Calculated properties

Within DFT-PBE, Ni replacing Cu in chalcopyrite copper indium sulfide (1 of 8 replaced) is found to have a substitution energy of 0.6 eV.
A (1 0 0) slab of AuCu$_{2}$PdSn$_{2}$ [I4mm, no. 107] (4.0 Å thick) was studied in PET-OMAD-S (machine-learned potential), where its surface energy σ equals 1.1 J m-2.
Within DFT-PBEsol, a (11-20) slab of Cu$_{6}$Zn [R-3m, no. 166] (6.4 Å thick) is found to have a density of electronic states g(E) within roughly 0.2 eV on either side of the Fermi level of 0.369 states/eV per atom.
A two-dimensional (2D) nanosheet of MgO$_{4}$Sn$_{3}$ [Pmm2, no. 25] (1-layer slab) was studied in DFT-HSE06, where its calculated band-gap energy equals 3.5 eV.
Within PET-OMat-S (machine-learned potential), W replacing Mo in β-molybdenum digermanide (1 of 9 replaced) is found to have a substitution energy of 0.6 eV.
Within DFT-PBE, a neutral Li-site vacancy in lithium fluoride (LiF) [Fm-3m, no. 225] (32-atom host supercell) is found to have an average nearest-neighbor outward relaxation at the defect site of 0.096 Å and a maximum host-atom displacement of 0.096 Å.
A (1 1 0) slab of N$_{2}$OTi$_{2}$ [Cmc2$_{1}$, no. 36] (5.1 Å thick) was studied in DFT-PBEsol, where its surface energy σ equals 1.2 J m-2.
Mn replacing Ni in Cu$_{2}$Ni [Fm-3m, no. 225] (1 of 8 replaced) was studied in DFT-PBEsol, where its substitution energy equals 0.5 eV.
Within PET-OMAD-S (machine-learned potential), S$_{4}$Se$_{3}$Sn$_{3}$TeTi [Cm, no. 8] is found to have an aggregate shear-wave velocity V$_{S}$ of 1.992 km s⁻¹ and a Debye temperature from elastic wave velocities of 227.5 K.
Within DFT-r2SCAN, the (010) surface of TiAl [C2/m] (10.2 Å film) is found to have a density of electronic states g(E) within roughly 0.2 eV on either side of the Fermi level of 0.653 states/eV per atom.
Within rev-vdW-DF2, Al replacing Sn (site 1 of 3) in CuO$_{4}$Sn$_{3}$ [P4mm, no. 99] (dopant: Al, 8.33%) is found to have a cell parameter a of 3.855 Å, a c lattice constant of 9.007 Å, an average distance from the dopant site to its 4 nearest neighbors of 1.835 Å and an atomic volume change ΔΩ/Ω$_{0}$ of -0.172 %.
Within AM05, a neutral As-site vacancy (site 2 of 3) in magnesium arsenide (Mg$_{3}$As$_{2}$) [P4$_{2}$/nmc, no. 137] (40-atom host supercell) (remark: doubtful) is found to have a net spin magnetisation per cell of 0.000 μ_B and a maximum site-projected spin moment of 0.000 μ_B.
Within rev-vdW-DF2, a neutral Nb-site vacancy in NbTe$_{4}$W [P-6m2, no. 187] (24-atom host supercell) is found to have a density of electronic states g(E) within roughly 0.4 eV on either side of the Fermi level of 0.346 states/eV per atom.
epsilon-gallium telluride was studied in HSE06@PBE, where its calculated minimum direct band gap equals 1.048 eV. As measured, GaTe (P63/mmc) has a smallest direct gap of 1.45 eV (film, optical transmission).
A two-dimensional (2D) nanosheet of SSeSn [P6$_{3}$mc, no. 186] (layer count 4) was studied in HSE06@PBE (remark: doubtful), where its electron affinity equals 5.8 eV.
Within DFT-PBEsol, the (10-10) surface of Ni3C [R-3c] (5.2 Å film) is found to have a surface energy σ of 2.5 J m-2.
Al2AsP [P21/m] was studied in PET-OMAD-S (machine-learned potential), where its formation enthalpy equals -0.2 eV per atom.
Within DFT (LDA), Sb4SeS2Te3 [P1] is found to have a calculated band-gap energy of 0.2 eV.
Mn substituting for Ni in PtNiAl3 [P3m1] (1 in 6) was studied in SCAN (remark: doubtful: it includes the strain energy of another functional's geometry), where its substitution energy equals 1.7 eV.
Within DFT-PBEsol, a (11-20) slab of 1T-palladium ditelluride (8.1 Å thick) is found to have a mean distance to the closest neighbouring atom of 2.641 Å, an extent of the slab's atomic coordinates along the surface normal of 6.141 Å and a shortest interatomic contact of 2.635 Å.
A (0 1 0) slab of CdHg$_{3}$Te$_{6}$Zn$_{2}$ [Cm, no. 8] (6.7 Å thick) was studied in DFT-PBEsol, where its surface energy σ equals 0.2 J m-2.
Within DFT-PBE, Ga replacing Fe in FeNi$_{3}$ [I4/mmm, no. 139] (1 of 8 replaced) is found to have a density of electronic states g(E) within roughly 0.4 eV on either side of the Fermi level of 1.000 states/eV per atom, a spin polarisation in the vicinity of the Fermi level of -54.36 %, a net spin magnetisation per cell of 32.82 μ_B and a maximum site-projected spin moment of 2.827 μ_B.
Within DFT-PBE, Ru4Rh [P63/mmc] is found to have a cell parameter a of 2.722 Å and a c lattice constant of 21.53 Å.
Within PBE0@PBE, a two-dimensional (2D) nanosheet of ordered W$_{0.5}$Mo$_{0.5}$Te$_{2}$ [C2/m, no. 12] (layer count 2) is found to have an electron affinity of 3.1 eV.